Benchmark for LaIrIn5 (P4/mmm)

### Lattice constant c
| source | value | notes |
|---|---|---|
| PBE | 7.677 Å | calculated |
| PBEsol | 7.533 Å | calculated |
| r2SCAN | 7.618 Å | calculated |
| experiment | 7.579 Å | single crystal, single-crystal X-ray diffraction |

### Lattice constant a
| source | value | notes |
|---|---|---|
| r2SCAN | 4.718 Å | calculated |
| PBE | 4.754 Å | calculated |
| PBEsol | 4.677 Å | calculated |
| experiment | 4.69 Å | single crystal, single-crystal X-ray diffraction |